First-principles data

crystal & space group & case & theory & result & experiment \\
\hline
CoNiSi3V & R3m & - & DFT-r2SCAN & a-axis length 3.781 Å; lattice parameter c 37.64 Å & - \\
D0a NbNi3 & - & - & DFT-PBEsol & a-axis length 4.195 Å; b 5.048 Å; lattice parameter c 4.496 Å & a = 4.26, b = 5.116, c = 4.565 Å (diffraction, on the paper's own axes) \\
Al4InSb5 & Cm & S_Sb center (site 2 of 5), substituted fraction x = 1/15 & DFT-r2SCAN & a-axis length 7.653 Å; b 4.396 Å; lattice parameter c 18.02 Å; average distance from the dopant site to its 4 nearest neighbors 2.514 Å; lattice volume change on a per-atom basis -1.995 % & - \\
Al6As3P2Sb & Cm & - & DFT-r2SCAN & a-axis length 6.952 Å; b 12.04 Å; lattice parameter c 6.607 Å; crystal density 3.425 g/cm3; mean nearest-neighbour (NN) spacing 2.429 Å; conventional unit cell angle β 90.00 ° & - \\
titanium ditelluride & - & two-dimensional structure & DFT (LDA) & a-axis length 3.626 Å; vertical distance between the top and bottom atoms 3.473 Å & - \\
PbSe2Sn & R-3m & - & DFT-PBE & a-axis length 4.310 Å; lattice parameter c 21.55 Å & - \\
Si3Sn & P3 & - & DFT-PBE & a-axis length 7.019 Å; lattice parameter c 6.687 Å; crystal density 3.544 g/cm3; mean nearest-neighbour (NN) spacing 2.430 Å; avg. distance from Sn to its 4 NNs 2.645 Å & - \\
Ga2AlP2As & P3m1 & Sn substituting for As, 1 in 4 & DFT-PBEsol & a-axis length 3.909 Å; lattice parameter c 9.731 Å; average distance from the dopant site to its 4 nearest neighbors 2.576 Å; lattice volume change on a per-atom basis 2.069 % & - \\
CMo3N3Nb & P3m1 & O_N center (site 2 of 3), substituted fraction x = 1/12 & DFT-PBEsol & a-axis length 2.879 Å; lattice parameter c 11.39 Å; average distance from the dopant site to its 6 nearest neighbors 2.249 Å; lattice volume change on a per-atom basis 0.476 % & - \\
C3Si2Ta & P3m1 & Sc_Ta center (site 2 of 2), substituted fraction x = 1/8 & DFT-PBEsol & a-axis length 3.170 Å; lattice parameter c 15.98 Å; average distance from the dopant site to its 4 nearest neighbors 2.112 Å; lattice volume change on a per-atom basis 0.372 % & - \\
GeSe6Sn2 & P-3m1 & Bi_Sn center, substituted fraction x = 1/8 & r2SCAN+D3(BJ) & a-axis length 3.766 Å; lattice parameter c 18.58 Å; average distance from the dopant site to its 6 nearest neighbors 2.807 Å; lattice volume change on a per-atom basis 0.949 % & - \\
HfO5W & Pmma & Ta_W center, substituted fraction x = 1/4 & DFT-PBEsol & a-axis length 7.400 Å; b 3.838 Å; lattice parameter c 6.245 Å; average distance from the dopant site to its 6 nearest neighbors 1.967 Å; lattice volume change on a per-atom basis 1.414 % & - \\
AlCInTe & R3m & - & DFT-PBEsol & a-axis length 3.858 Å; lattice parameter c 20.48 Å & - \\
MgZn3O4 & Amm2 & - & DFT-PBE & a-axis length 3.295 Å; b 7.928 Å; lattice parameter c 7.903 Å; crystal density 4.576 g/cm3; mean nearest-neighbour (NN) spacing 1.971 Å; separation of the closest pair of atoms 1.962 Å & - \\
palladium monosilicide & P213 & Ge_Si center, substituted fraction x = 1/16 & DFT-r2SCAN & a-axis length 4.857 Å; average distance from the dopant site to its 13 nearest neighbors 2.842 Å; lattice volume change on a per-atom basis 0.751 % & - \\
MnBi2Se2Te2 & P1 & As substituting for Se (next to 3 Bi), 1 in 8 & PBE+D3(BJ) & a-axis length 4.093 Å; b 4.153 Å; lattice parameter c 13.22 Å; average distance from the dopant site to its 3 nearest neighbors 2.822 Å; lattice volume change on a per-atom basis -1.002 % & - \\
Ge2SnTe3 & Cm & In_Sn center, substituted fraction x = 1/4 & DFT-r2SCAN & a-axis length 7.838 Å; b 4.241 Å; lattice parameter c 10.59 Å; average distance from the dopant site to its 6 nearest neighbors 3.165 Å; lattice volume change on a per-atom basis -1.142 % & - \\
CdInAlO4 & Imma & Ga substituting for Cd, 1 in 4 & DFT-PBEsol & a-axis length 5.992 Å; b 6.333 Å; lattice parameter c 8.840 Å; average distance from the dopant site to its 4 nearest neighbors 1.957 Å; lattice volume change on a per-atom basis -1.267 % & - \\
Ge3N8Si2Sn & Pm & Bi_Ge center (site 3 of 3), substituted fraction x = 1/6 & DFT-PBEsol & a-axis length 7.894 Å; b 3.126 Å; lattice parameter c 7.898 Å; average distance from the dopant site to its 4 nearest neighbors 2.161 Å; lattice volume change on a per-atom basis 2.708 % & - \\
InGa2BP4 & Pmm2 & - & DFT-r2SCAN & a-axis length 3.726 Å; b 3.727 Å; lattice parameter c 11.01 Å & - \\
AlSi2Y2 & C2/m & Zn_Si center, substituted fraction x = 1/14 & DFT-r2SCAN & a-axis length 7.008 Å; b 8.785 Å; lattice parameter c 4.087 Å; average distance from the dopant site to its 3 nearest neighbors 2.531 Å; lattice volume change on a per-atom basis 0.383 % & - \\
Mo2TaW & Cmm2 & - & DFT-PBE & a-axis length 3.197 Å; b 4.555 Å; lattice parameter c 9.014 Å & - \\
InGaSe2 & R3m & under -1.6% of biaxial strain in the (0001) plane (on the ordered crystal's own axes) & PBE+D3(BJ) & a-axis length 3.834 Å; lattice parameter c 24.64 Å & - \\
Mo4W3 & C2/m & - & DFT-PBE & a-axis length 9.510 Å; b 4.481 Å; lattice parameter c 5.256 Å; crystal density 13.94 g/cm3; mean nearest-neighbour (NN) spacing 2.740 Å; conventional unit cell angle β 95.81 ° & - \\
GaInTe2 & P-6m2 & Fe_Ga center, substituted fraction x = 1/8 & PBE+D3(BJ) & a-axis length 4.205 Å; lattice parameter c 16.75 Å; average distance from the dopant site to its 4 nearest neighbors 2.530 Å; lattice volume change on a per-atom basis -1.248 % & - \\
HfSi4W2Zr & Pm & - & DFT-r2SCAN & a-axis length 6.235 Å; b 4.040 Å; lattice parameter c 9.954 Å; crystal density 9.936 g/cm3; mean nearest-neighbour (NN) spacing 2.555 Å; conventional unit cell angle β 91.78 ° & - \\
Ag3Pd & Pnnm & - & DFT-PBE & a-axis length 4.977 Å; b 9.462 Å; lattice parameter c 2.907 Å; crystal density 10.43 g/cm3; mean nearest-neighbour (NN) spacing 2.875 Å; separation of the closest pair of atoms 2.873 Å & - \\
BiLi2NbO6 & R3 & Hf_Bi center, substituted fraction x = 1/4 & DFT-PBEsol & a-axis length 5.330 Å; lattice parameter c 14.24 Å; average distance from the dopant site to its 6 nearest neighbors 2.076 Å; lattice volume change on a per-atom basis -0.960 % & - \\
M-type lutetium tantalate & C2/c & - & DFT-PBE & a-axis length 6.921 Å; b 10.85 Å; lattice parameter c 5.029 Å; crystal density 9.811 g/cm3; mean nearest-neighbour (NN) spacing 1.957 Å; conventional unit cell angle β 131.2 ° & LuTaO4 (phase not stated): density = 9.75 g/cm³ \\
MoN2Ti & P-6m2 & - & DFT-PBEsol & a-axis length 2.840 Å; lattice parameter c 5.525 Å; crystal density 7.394 g/cm3; mean nearest-neighbour (NN) spacing 2.136 Å; separation of the closest pair of atoms 2.129 Å & - \\
BiPd & P63/mmc & - & DFT-r2SCAN & a-axis length 4.273 Å; lattice parameter c 5.741 Å & a = 4.23, c = 5.69 Å (sobolevskite) \\
WMoS4 & Pmma & - & rev-vdW-DF2 & a-axis length 12.36 Å; b 3.169 Å; lattice parameter c 5.490 Å; crystal density 6.302 g/cm3; mean nearest-neighbour (NN) spacing 2.411 Å; average spacing between adjacent layers 6.179 Å & - \\